[GW (G0W0 from LDA)] cubic SrTiO₃ (space group Pm-3m): calculated smallest direct gap = 3.774 eV; vs experimental value: smallest direct gap = 3.77 eV (cubic perovskite, single crystal, 300 K, spectroscopic ellipsometry)
[PBE+D3(BJ)] AlB₂N₂P (space group Cm): calculated smallest direct gap = 1.903 eV
[PBE0@PBE] WMoO₆ (space group Imma), sheared by +3.6% between the [010] and [001] axes: calculated smallest direct gap = 2.391 eV
[PBE] SiGe (space group Pmna), sheared by +4.5% between the [100] and [010] axes: calculated smallest direct gap = 0.466 eV
[r2SCAN] SnTeO₄ (space group Cmmm): calculated smallest direct gap = 1.988 eV
[PBEsol] Pb₂ZrTiO₆ (space group R3m): calculated smallest direct gap = 2.708 eV
[GW (G0W0 from PBE)] BaSrTi2O6 (space group Pm), at 2 GPa: calculated smallest direct gap = 4.101 eV; vs experimental value: BaSrTi2O6 (alloy, Pm-3m): smallest direct gap = 3.96 eV (film, optical transmittance)
[GLLB-SC] Mg₂ZnO₃ (space group P-3m1), -3% strain applied along the [0001] axis: calculated smallest direct gap = 5.928 eV
[r2SCAN+SOC] CdI2-type MgI₂: calculated smallest direct gap = 4.230 eV
[PBEsol] KH2PO3Te (space group Cm): calculated smallest direct gap = 3.009 eV
[PBE] Mg8S7Se (space group P3m1), -1% uniaxial strain along [1-100]: calculated smallest direct gap = 2.570 eV
[PBE0@PBE] In2O3 (space group P3121), +1% biaxial strain in the (11-20) plane: calculated smallest direct gap = 2.063 eV; vs experimental value: unstrained In2O3 (cubic bixbyite, Ia-3): optical gap = 3.75 eV
[LDA] MgSnO₂ (space group P4mm): calculated smallest direct gap = 1.822 eV
[HSEsol] HfSn₂GeO₈ (space group Cm): calculated smallest direct gap = 3.869 eV
[PBE+D3(BJ)] W2SSe3 (space group P-6m2): calculated smallest direct gap = 1.045 eV
[r2SCAN+D3(BJ)] Tl4Ga4SSe7 (space group P3m1): calculated smallest direct gap = 0.359 eV